DFT results

| Compound | Symmetry | Case | Theory | Remark | Conduction-band effective mass [mₑ] | lab value |
|---|---|---|---|---|---|---|
| Ba$_4$SSe$_3$ | R$\bar{3}$m | - | MS-PBEl | - | 0.44 | - |
| InCaAsSe | R3m | - | r²SCAN | - | 0.07 | - |
| fcc Ar | Fm-3m | at 3 GPa | LDA | - | 0.45 | Ar (solid, Fm-3m) at ambient pressure: electron mass 0.5 m_e (from Wannier series of Xe impurity, impurity exciton spectra) |
| Ga$_2$Mg$_2$O$_5$ | P6$_3$/mmc | constrained to the Mg$_2$In$_2$O$_5$ lattice | HSE06 | - | 0.26 | - |
| Bi$_2$ThLi$_2$ | P$\bar{3}$m1 | under an applied pressure of 3 GPa | HSE06 | - | 0.29 | - |
| GeH$_3$Cl | Cmc2$_1$ | - | rVV10 | - | 0.49 | - |
| TiSi$_3$O$_8$ | P2/m | - | revTPSS | - | 1.09 | - |
| MnAg$_2$Cl$_4$ | I$\bar{4}$ | - | sX-LDA | - | 0.40 | - |
| Y2Bi4O9 | C2/m | - | PBEsol | - | 1.24 | - |
| C3H7PO2 | P-1 | at 3 GPa | rVV10 | doubtful | 2.96 | - |
| Rb2CaPbBr6 | Fm-3m, no. 225 | at the lattice parameters of Cs2CaPbBr6 | r²SCAN | - | 0.46 | - |
| Mg$_6$O$_5$Se | C2/m | - | PBEsol | - | 0.28 | - |
| SnAsS$_3$ | R$\bar{3}$ | - | rev-vdW-DF2 | - | 0.44 | - |
| BiAuCs$_2$ | Cmcm | +1.5% (100) biaxial strain | PBEsol | - | 0.21 | - |
| C$_7$H$_6$P$_2$ | P2$_1$ | - | HSE06+D3 | doubtful | 2.94 | - |
| C$_3$H$_3$IN$_2$O$_3$ | P2$_1$/m | - | r²SCAN+D3(BJ) | doubtful | 6.82 | - |
| Sn$_2$Zn$_2$SiO$_8$ | C2/m | constrained to the Cd$_2$Sn$_2$SiO$_8$ lattice | PBEsol | - | 0.25 | - |
| B$_3$Sb$_2$As | P3m1 | - | HSE12 | - | 0.29 | - |
| ZnN$_6$ | C2 | - | r²SCAN | doubtful | 1.38 | - |
| AgScCa$_2$S$_4$ | P2/m | +2.4% [100] uniaxial strain, lateral dimensions fixed | PBEsol | doubtful: the gap is so narrow that the bands may be inverted | 0.55 | - |
| MoSe$_2$ | P$\bar{6}$m2 | - | r²SCAN+D3(BJ) | - | 0.68 | MoSe2 (1H monolayer, P63/mmc): electron mass 0.8 m_e (monolayer, temperature dependence of Shubnikov-de Haas oscillation amplitude) |
| Cd$_3$Pb$_2$SeTe$_4$ | Cm | - | AM05 | doubtful | 0.70 | - |
| SnZnO$_3$ | P4/mbm | - | TASK | - | 0.24 | - |
| Cd3MnS3Se | Amm2 | - | PBEsol | - | 0.08 | - |
| AlGaN$_2$ | Cm | +0.75% (100) biaxial strain | LDA | - | 0.25 | - |
| Ga$_2$Al$_2$S$_5$Se | C2 | - | PBEsol | - | 0.43 | - |
| SrGeBr$_6$ | R$\bar{3}$m | - | PBEsol | - | 0.26 | - |
| C$_{14}$H$_{24}$Pb$_2$ | C2/m | - | r²SCAN+D3(BJ) | - | 2.17 | - |
| MoWO$_6$ | - | 2D sheet, -0.8% in-plane biaxial strain | HSE12s | - | 0.47 | - |
| BaAl2O4 | P6322 | -1.2% uniaxial strain along [0001] | PBEsol | - | 0.43 | - |
| NaFeAlH6 | P312 | +1.5% biaxial strain in the (0001) plane, other dimensions held | TASK | - | 1.17 | - |
| AlInSb$_2$ | R3m | - | mBJ | - | 0.08 | - |